Ta4W2Ru3 (P-3m1) by PBEsol+DMFT -> largest long-lived d-shell local moment in the paramagnetic state 0.183 μB, largest unscreened (instantaneous) d-shell local moment 1.553 μB, m*/m_band 1.101
Cd4S3Te (#8), -0.5% [100] uniaxial strain by N12 -> theoretical bandgap energy 0.59 eV
Ni4RhW (#216) by SevenNet-0 (machine-learned potential) -> bulk modulus B 247 GPa
AuPt5 (#123), -1.2% (001) biaxial strain by SevenNet-0 (machine-learned potential) -> lowest optical phonon frequency at Γ (imaginary shown as negative) 37.95 cm-1
AlHg3La (#107), -0.5% (001) biaxial strain by HSE -> theoretical bandgap energy 0.00 eV
Zn2CdCaS4 (#38), +1.5% [100] uniaxial strain by r²SCAN -> static k value 8.6
SnCoIn2 (#194) by r²SCAN (remark: doubtful) -> cell volume per atom 20.7 A^3/atom
HgSn3Pb2Te6 (#8) by r²SCAN (remark: without LO-TO splitting) -> maximum zone-center phonon frequency (no LO-TO splitting) 114 cm-1
MoAs2 (C2/m), +1.5% uniaxial strain along [001] by DFT-LDA -> D(E) averaged from about 0.2 eV below to about 0.2 eV above EF 0.356 states/eV per atom
Ga5PtZr (#123) by GGA-PBEsol -> unit-cell parameter a 4.264 Å, unit cell dimension c 6.581 Å, theoretical density 8.812 g/cm³, average distance from each atom to its closest neighbor 2.636 Å
Na2GeSeTe (#11) by r²SCAN -> E_form -0.77 eV/atom
Zn2SrF6 (#162), +1% [1-100] uniaxial strain by r²SCAN (remark: without LO-TO splitting) -> maximum zone-center phonon frequency (no LO-TO splitting) 449 cm-1
ScAlN2 (#12), +3% (100) biaxial strain by GGA-PBEsol (remark: doubtful) -> orientationally averaged electronic relative permittivity εr,∞ 8.342, orientationally averaged refractive index in the long-wavelength limit 2.888
ZnMgO2 (#156), -2% (0001) biaxial strain by r2SCAN0 -> theoretical smallest valence-to-conduction band gap at the same k-point 4.357 eV; vs experiment: ZnMgO2 (alloy, P63mc): band gap 4.5 eV (film)
MgTe2 (magnesium ditelluride) (#58) by PET-OMAD-S (machine-learned potential) -> cell volume per atom 29.5 A^3/atom; vs experiment: MgTe2 (Pa-3): volume 28.89 Å³/atom (diffraction)
Ga3BP3As (#38) by HSE12s+SOC -> theoretical bandgap energy 1.47 eV